First-principles data

compound  space group  system  theory  remark  result  observed
cadmium sulfide (CdS)  P63mc, hexagonal  fixed CdSe cell  PBE  -  nearest-neighbor distance averaged over all atoms 2.683 Å; S-site bond length averaged over the 4 nearest neighbours 2.687 Å  -
magnesium zinc cadmium fluoride (MgZnCd2F8)  Immm, orthorhombic  -  PET-OMat-S (machine-learned potential)  -  atomic volume 13.9 Å³ per atom  -
In4Te2SeS  P3m1, trigonal  -  r²SCAN+D3(BJ)  -  E_form -0.55 eV per atom  -
HfNbSi2  Pmc21  -  PET-OMAD-S (machine-learned potential)  -  E_form -0.78 eV per atom  -
InGaNAs  R3m  +3% shear strain between [0001] and [1-100]  PBE  -  nearest-neighbor distance averaged over all atoms 2.156 Å; shortest N nearest-neighbour distance 1.963 Å; distance from N to its farthest first-shell neighbor 1.963 Å  -
NaIn intermetallic  Pm-3m, cubic  -  MS2  -  density of electronic states g(E) within roughly 0.2 eV on either side of the Fermi level 0.510 states/eV per atom; mean carrier speed at the Fermi energy 10.53 10⁵ m/s  -
LiCrO2  C2/m  -  LDA+U  -  largest local spin magnetic moment μ_spin 2.829 Bohr magnetons  LiCrO2 (R-3m): ordered moment = 2.68 μB (for Cr, neutron diffraction)
LuScTa2O8  Cm  -1% uniaxial strain along [100]  PET-MAD-S 1.6 (machine-learned potential)  -  atomic volume 14.1 Å³ per atom  -
CdSiNSb  P3m1, trigonal  -  r2SCAN  -  atomic volume 21.2 Å³ per atom  -
magnesium cadmium zinc oxide (Mg4CdZnO6)  P-3m1, trigonal  -2% [11-20] uniaxial strain  PBEsol  -  lattice parameter a 3.037 Å; cell parameter along the c axis 15.09 Å; crystal density 5.180 g/cc; nearest-neighbor distance averaged over all atoms 2.114 Å; shortest O nearest-neighbour distance 2.082 Å; distance from O to its farthest first-shell neighbor 2.329 Å  -
tungsten molybdenum silicide (WMo2Si6)  C222, orthorhombic  -1% [100] uniaxial strain  HSE06  doubtful: the step to a band edge, which was taken from another method's bands, may not hold here  computed minimum direct band gap 1.130 eV  -
Ge2Bi3SbTe8  -  two-dimensional crystal, under an in-plane biaxial strain of -1.5%  PBEsol  -  ionization potential 4.99 eV  -
Zr3TiO6Se2  Pm, monoclinic  pressure: 12 GPa  PBE  -  atomic volume 13.8 Å³ per atom  -
LaLuGeI2  -  two-dimensional crystal, under an in-plane biaxial strain of +1.2%  PBE  doubtful  ionization potential 4.58 eV  -
ordered Ge1.5Si1.5N4  R3, rhombohedral  -3.6% [0001] uniaxial strain  MACE-MPA-0 (machine-learned potential)  -  E(ε) − E(0) 17.62 meV/atom; applied uniaxial stress (σ > 0 for tension) -14.83 GPa  -
ordered Hf0.2Zr0.8N  R-3m, rhombohedral  -  PET-MAD-S 1.6 (machine-learned potential)  without LO-TO splitting  maximum zone-center phonon frequency (no LO-TO splitting) 492 cm^-1  -